Crystal  Space group  Case  Method  Volume per atom [Å³ per atom]  measured
rutile tin dioxide  P4$_2$/mnm  biaxial ε$_∥$ = -1.2%, (110) plane  PET-MAD-S 1.6 (machine-learned potential)  11.9  unstrained SnO2 (P42/mnm): volume = 11.92 Å³/atom (diffraction)
Rb$_2$PbCdCl$_6$  P4/mmm  -  DFT (PBEsol)  31.7  -
24R-silicon carbide  -  under an applied pressure of 1.5 GPa  DFT-LDA  10.1  SiC (24-layer polytype, R3m) at ambient pressure: volume = 10.37 Å³/atom (diffraction)
FePtGa$_2$  P4/mmm  -  DFT (PBEsol)  13.0  -
hafnium titanate  P2$_1$  -  PET-OMat-S (machine-learned potential)  10.8  -
NiCo2SiGe  P-6m2  -  SevenNet-l3i5 (machine-learned potential)  12.4  -
indium  R$\bar{3}$m  -  DFT (PBEsol)  26.0  In (I4/mmm): volume = 26.02 Å³/atom (diffraction)
Ce$_3$TaO$_6$Cl$_3$  P6$_3$/m  biaxial ε$_∥$ = +0.8%, (0001) plane  DFT (PBEsol)  15.1  unstrained Ce3TaO6Cl3 (P63/m): volume = 15.49 Å³/atom (diffraction)
NaCl-type hafnium carbide  -  -  r2SCAN meta-GGA  12.4  -
Ru$_2$Pd$_3$Si$_{10}$  I4/mmm  -  PET-OMat-S (machine-learned potential)  15.8  -
TiIr2Al  P4/mmm  -  MACE-MPA-0 (machine-learned potential)  14.5  -
lithium  Fm$\bar{3}$m  -  DFT (PBE)  20.3  volume = 21.35 Å³/atom (diffraction)
cubic strontium stannate  Pm$\bar{3}$m  uniaxial [111] strain of +2%  rigid-ion Morse (force field)  13.6  unstrained SrSnO3 (Pnma): volume = 13.13 Å³/atom (diffraction)
PrRu3B2  P6/mmm, No. 191  -2% equibiaxial strain in (0001)  DFT (PBEsol)  12.5  unstrained PrRu3B2 (P6/mmm): volume = 13.32 Å³/atom (diffraction)
rock-salt hafnium nitride  Fm$\bar{3}$m  under an applied pressure of 1.5 GPa  DFT (PBE)  11.7  HfN (Fm-3m) at ambient pressure: volume = 11.53 Å³/atom (diffraction)
Ti$_3$NiSi$_4$  Pm  -  DFT (PBEsol)  13.7  -
SiSn  Pm$\bar{3}$m  -  SevenNet-l3i5 (machine-learned potential)  21.4  -
PbSnBr$_2$I$_2$  Pm  biaxial ε$_∥$ = +0.8%, (001) plane  rev-vdW-DF2  38.5  -
Au$_4$GeSiSb$_4$  Amm2  -  DFT (PBEsol)  23.0  -
In5GaAs6  Cm  +2.4% biaxial strain in the (001) plane  AM05  28.7  -
Re$_3$B  Cmcm  -  DFT (PBEsol)  12.2  volume = 12.21 Å³/atom (diffraction)
SnGeSiN$_4$  Pm  -  DFT (PBE)  13.3  -
BaSrZr$_2$O$_6$  Cmmm  -  MACE-MPA-0+D3(BJ) (machine-learned potential)  14.7  -
InGaO$_3$  P6$_3$/mmc  -  DFT (PBEsol)  11.8  volume = 11.42 Å³/atom (diffraction)
Mg$_7$Li  P$\bar{6}$m2  biaxial ε$_∥$ = -1.5%, (0001) plane  PBE+D4  21.6  -
NbTa$_2$O$_6$  P$\bar{3}$m1  -  DFT (PBE)  10.4  -
Sr$_4$MoFe$_3$O$_{12}$  P4/mmm  -  DFT (PBEsol)  11.4  -
CdZnO$_2$  P3m1  biaxial ε$_∥$ = -1.5%, (0001) plane  DFT (PBEsol)  13.7  -
Na3OCl  Pm-3m  +1% biaxial strain in the (111) plane  PET-OMAD-S (machine-learned potential)  18.3  unstrained Na3OCl (Pm-3m): volume = 18.18 Å³/atom (diffraction)
In$_4$P$_2$AsSb  Amm2  -  DFT (PBE)  29.6  -
cadmium metastannate  C2/m  -  DFT (PBEsol)  14.0  -
rock-salt indium arsenide  -  -  SevenNet-l3i5 (machine-learned potential)  23.9  InAs (F-43m): volume = 27.79 Å³/atom (diffraction)